Calculated properties

| compound | space group | case | theory | remark | result | measured |
|---|---|---|---|---|---|---|
| Ca4Al6O13 | I-43m | - | r²SCAN+U | - | net magnetic moment μ 0.00 μB per atom | - |
| NiNdSi₃ | Cmmm, #65 | - | r²SCAN | - | bulk modulus B_0 122 GPa | - |
| SnIn₂CdAs₄ | I4̄2m, #121 | - | HSE06+D3 | - | calculated bandgap 0.51 eV | - |
| CoO2 | C2/m | - | r²SCAN+U | - | D_calc 4.81 g/cc; formation energy with respect to competing phases 159 meV/atom | - |
| C36 Ni₂Mg | P6₃/mmc, #194 | - | r²SCAN+rVV10 | - | resistivity–MFP product 13.4 10⁻¹⁶ Ω m²; resistivity–mean free path product along the most favorable axis 11.0 10⁻¹⁶ Ω m²; ρλ along the worst axis 23.9 10⁻¹⁶ Ω m²; current spin polarization (I_maj − I_min)/(I_maj + I_min) 10 % | - |
| CsDyZnTe3 | Cmcm | - | HSE | 4f levels left out | calculated bandgap 2.06 eV | band gap 2.12 eV (approximate value) |
| MgHgTeSe | R3m | temperature: 300 | HSE | - | κ_ph at 300 K along the most thermally conductive direction, from the BTE at the HSE06 level 3.25 W/m-K; average isotopically pure lattice thermal conductivity at 300 K (BTE, HSE06) 2.97 W/m-K; four-phonon scattering fraction for heat-carrying phonons at 300 K (BTE, HSE06) 27.9 %; phonon mean free path at which the normalized cumulative κ_L reaches 0.5 (BTE with HSE06, T = 300 K) 27.7 nm; 300 K lattice thermal conductivity (LTC) along a from the Peierls–Boltzmann equation using HSE06 3.25 W/m-K; BTE-calculated LTC along the b axis at 300 K using HSE06 3.25 W/m-K | - |
| Bi₃SmS₆ | P2₁/m, #11 | (101)-oriented surface | r²SCAN+rVV10 | - | γ_surf 0.35 J m-2 | - |
| half-Heusler FeTaSb | - | - | r²SCAN | - | net magnetic moment μ 0.00 μB per atom | - |
| Pd₁₂Th₃Dy | P3̄m1, #164 | - | r²SCAN | 4f moments left out | net magnetic moment μ 0.00 μB per atom | - |
| SnTaTi₂ | Cmcm, #63 | - | r²SCAN | - | formation energy from the elements -0.30 eV/atom | - |
| Ba2RhCu | P63/mmc | - | anisotropic Eliashberg theory in r²SCAN | - | superconducting transition temperature from anisotropic Eliashberg theory in r2SCAN, including any correction for spin-orbit coupling 0.0 K | - |
| InYSe₃ | Pnma, #62 | - | r²SCAN+rVV10 | without LO-TO splitting | highest Γ-point phonon frequency 217 1/cm | - |
| ZrNa₂Se₃ | C2/m, #12 | - | r²SCAN | - | V/N 24.0 Å^3/atom | volume 23.81 Å³/atom (diffraction) |
| Sn₄NaSe₅ | I4/m, #87 | - | r²SCAN+rVV10 | - | shear modulus 23 GPa; modulus of elasticity in tension 61 GPa | - |
| YAgCs₂Br₆ | I4/m, #87 | (100)-oriented surface | r²SCAN | - | γ_surf 0.20 J m-2 | - |
| MgGeP2 | I-42d | - | AMSET without the carriers' screening of phonons (r²SCAN's bands fitted to HSE06's, with spin-orbit coupling) | - | relative contribution of polar optical phonons to electron scattering in the pure crystal at 600 K 94 %; AMSET n-type PF_best/PF_worst at 600 K and the optimal doping for the best axis 1.4; AMSET-calculated best-axis power factor (PF) at 600 K, maximized over electron concentration 36.1 μW/(cm K²); electrical conductivity at an electron concentration of 10¹⁹ cm⁻³ and 600 K (AMSET) 99 S/cm; electron mobility at n = 10¹⁹ cm⁻³ and 600 K (AMSET) 62 cm² V⁻¹ s⁻¹ | - |
| CdAlSbSe | I212121 | temperature: 600, bands: hse06, carriers: holes, doping: 19 | strained cells' levels (r²SCAN, without spin-orbit coupling) | - | hole deformation potential 2.3 eV | - |
| ZrOSe | P2₁3, #198 | - | an optimally tuned hybrid with spin-orbit coupling | - | calculated bandgap 3.08 eV | - |
| In₂Cu₂Se₃S | C2, #5 | (101)-oriented surface | r²SCAN | - | γ_surf 0.48 J m-2 | - |
| Ge5As2Te8 | P-3m1 | - | HSE | - | calculated bandgap 0.24 eV | - |
| Hf2NbTe2 | I4/mmm | - | the Boltzmann equation for a metal (on r²SCAN's electron-phonon coupling, with PBEsol's spin-orbit correction) | - | electronic mean free path ℓ at T = 300 K from r²SCAN, with any spin–orbit coupling correction included 5.6 nm; resistivity due to phonon scattering at 300 K, calculated with the r2SCAN functional and any correction for spin-orbit interaction 41.63 μΩ cm; ρ(300 K) for 8 nm × 8 nm wire (r2SCAN, SOC-corrected where applicable) 43.9 μΩ cm; r2SCAN Drude scattering time τ of electrons at 300 K, including any SOC correction 10.2 fs; resistivity anisotropy ρ_max/ρ_min 6.58; ρ_ph(300 K) along the most conductive axis 29.86 μΩ cm | - |
| Sn₁₂CaNa₁₀ | I4̄3m, #217 | - | Boltzmann equation in r²SCAN+rVV10 | - | average relative linewidth ⟨Γ/ω⟩ at 300 K from the r2SCAN phonon Boltzmann equation 5.01 % | - |
| MoYN₂ | C2/m, #12 | - | HSE | - | calculated bandgap 0.00 eV | - |